Benchmark for C2H9ClFeN3O3S (P-1)

Volume. Calculations give 10.57 Å³/atom with r2SCAN+rVV10. Measurements give 11.19 Å³/atom (153 K, diffraction).